Calculated properties

| Formula | Symmetry | experiment | Theory | Remark | Result |
|---|---|---|---|---|---|
| orthorhombic platinum manganese (MnPt) | Pmma, #51 | MnPt (P4/mmm): volume = 14.66 Å³/atom (diffraction) | r²SCAN | not the ground state; doubtful | cell volume per atom 15.1 Å³ per atom |
| GeSi4C | Cm | - | GFN1-xTB (tight binding) | - | N(E) within ~0.4 eV of EF 0.142 states/eV per atom |